Calculated properties

- Hg2Al3InTe8 (C2): MACE-MPA-0+D3(BJ) (machine-learned potential) mean atomic volume 33 Å³/atom
- Ge2SiC (Pmn21): DFT-LDA DOS within ~0.4 eV of E<sub>F</sub> 0.259 states/eV per atom
- Ga<sub>2</sub>NAs(11-20) surface (#160), 7.1 Å slab: DFT (PBEsol) electron affinity (EA) 4.4 eV
- MoVS<sub>2</sub>Se<sub>2</sub> (#156), neutral S antisite on the Se site (next to 3 Mo), simulation box of 24 atoms: PBE+D3(BJ) mean outward relaxation of the nearest neighbours around the defect -0.025 Å, maximum displacement of a host atom from its unrelaxed position 0.025 Å
- ZrMoN2 (P-6m2), (11-20) surface, 5.9 Å film: DFT (PBEsol) average nearest-neighbour interatomic distance 2.076 Å, slab thickness between the outermost nuclei 4.591 Å, minimum distance between any two atoms 1.986 Å
- lanthanum ruthenium iron silicide La<sub>2</sub>RuFeSi<sub>2</sub> (#115): MACE-MPA-0 (machine-learned potential) mean atomic volume 21 Å³/atom
- hafnium zirconium nitride HfZr<sub>5</sub>N<sub>6</sub> (#12), (100) face, 6.9 Å slab: r2SCAN meta-GGA (remark: doubtful: the k-mesh, or the interpolation on it, may be too coarse) DOS within ~0.2 eV of E<sub>F</sub> 0.306 states/eV per atom
- yttrium scandium indium nitride YScIn<sub>2</sub>N<sub>4</sub> (#10): SevenNet-l3i5 (machine-learned potential) modulus of rigidity (Hill average) 79.19 GPa, VRH Young's modulus 206.5 GPa, VRH Poisson's ratio 0.304, polycrystalline longitudinal elastic wave velocity v<sub>l</sub> 6.508 km s⁻¹, aggregate shear-wave velocity V<sub>S</sub> 3.453 km s⁻¹, elastic-constant Debye temperature T<sub>D</sub> 487.2 K
- magnesium zinc oxide Mg<sub>3</sub>ZnO<sub>4</sub> (#187), neutral Zn self-interstitial, simulation box of 32 atoms: DFT (PBE) maximum displacement of a host atom from its unrelaxed position 1.624 Å
- B2 ScRu(110) surface (#221), 13.6 Å slab: r2SCAN meta-GGA DOS within ~0.2 eV of E<sub>F</sub> 0.782 states/eV per atom
- cesium rubidium oxide CsRbO<sub>2</sub> (#44), (100) face, 6.3 Å slab: DFT (PBEsol) electron affinity (EA) 1.3 eV
- epsilon-Cu<sub>3</sub>Sn (#59): DFT (PBEsol) lattice parameter a 4.272 Å, unit cell dimension b 5.452 Å, unit-cell parameter c 4.771 Å, D<sub>calc</sub> 9.246 g/cc, average nearest-neighbour interatomic distance 2.606 Å, minimum distance between any two atoms 2.577 Å; vs measured: a = 4.32, b = 5.49, c = 4.74 Å (diffraction, on the paper's own axes), density = 8.9 g/cm³ (orthorhombic Cu3Ti type)